Computed values

Task: estimate the r2SCAN meta-GGA result for PbCsP in R3m.
Answer: orientationally averaged effective hole mass (harmonic average) 0.502 mₑ

Task: estimate the DFT-LDA result for AuNi₃ in C2/m.
Answer: average DOS within approximately ±0.4 eV of the Fermi level 1.521 states/eV per atom, spin polarization near the Fermi level -56.30 % and largest local magnetic moment (spin contribution) 0.551 Bohr magnetons

Task: estimate the DFT (PBEsol) result for cesium tin triiodide in R3m (remark: doubtful: the k-mesh, or the interpolation on it, may be too coarse).
Answer: cell volume per atom 46.8 Å³ per atom
As measured, CsSnI3 (Pnma) has a volume of 43.59 Å³/atom (300 K, diffraction).

Q: What does WC give for CeSeBr in P4/nmm?
A: The largest local magnetic moment (spin contribution) is 0.956 Bohr magnetons.

Q: What does r2SCAN meta-GGA give for BaPbZn2Sb2F2 in P21/m (2 + 2 superlattice)?
A: The mean interatomic distance between lead and its 4 nearest neighbouring atoms is 2.667 angstrom and the mean interatomic distance between barium and its 4 nearest neighbouring atoms is 2.596 angstrom.

Q: What does DFT (PBEsol) give for Sn₂Ni₂CaSrGe₄ in Amm2 (superlattice, 1/1 stacking)?
A: The average DOS within approximately ±0.4 eV of the Fermi level is 0.359 states/eV per atom.

Q: What does r2SCAN meta-GGA give for RuWTa₄ in P4/mmm?
A: The cell volume per atom is 16.9 Å³ per atom.

Task: estimate the DFT-LDA result for a sheet of germanium phosphide (untwisted bilayer, P over a subsurface P site of the other layer).
Answer: CBM depth below vacuum 4.55 eV

Task: estimate the DFT (PBEsol) result for Ti₆O in P3̄1m.
Answer: average DOS within approximately ±0.4 eV of the Fermi level 0.896 states/eV per atom

Q: What does DFT-LDA give for AgYMg₂ in F4̄3m (remark: doubtful: it includes the strain energy of another functional's geometry)?
A: The formation energy per atom is -0.21 eV atom⁻¹.

Task: estimate the DFT (PBEsol) result for Ni₃Co₂Fe₃Mo₂ in Pm (superlattice, 1/1 stacking).
Answer: formation energy per atom 0.00 eV atom⁻¹

Q: What does HSE06 hybrid DFT give for Ti3Mn3O in P31m (1 + 1 superlattice) (remark: doubtful)?
A: The largest local magnetic moment (spin contribution) is 3.828 Bohr magnetons.

Q: What does DFT (PBEsol) give for BiEr₂Se in R3̄m?
A: The cell volume per atom is 27.3 Å³ per atom.

Task: estimate the PBEsol+DMFT result for CuTiAu₄ in Amm2 (superlattice, 1/1 stacking).
Answer: largest lasting magnetic moment of any d shell in the paramagnetic regime 0.628 Bohr magnetons, largest instantaneous d-shell moment m_inst 1.734 Bohr magnetons and ratio of the quasiparticle effective mass to the band mass 1.503

Task: estimate the HSE06+D3(BJ) result for TaSeS in R3m (superlattice, 1/1 stacking).
Answer: average DOS within approximately ±0.4 eV of the Fermi level 0.522 states/eV per atom

Task: estimate the r2SCAN meta-GGA result for Cu₂LaCaSi₂Ge₂ in Cm (superlattice, 2/2 stacking).
Answer: mean interatomic distance between silicon and its 3 nearest neighbouring atoms 2.406 angstrom and mean interatomic distance between germanium and its 3 nearest neighbouring atoms 2.461 angstrom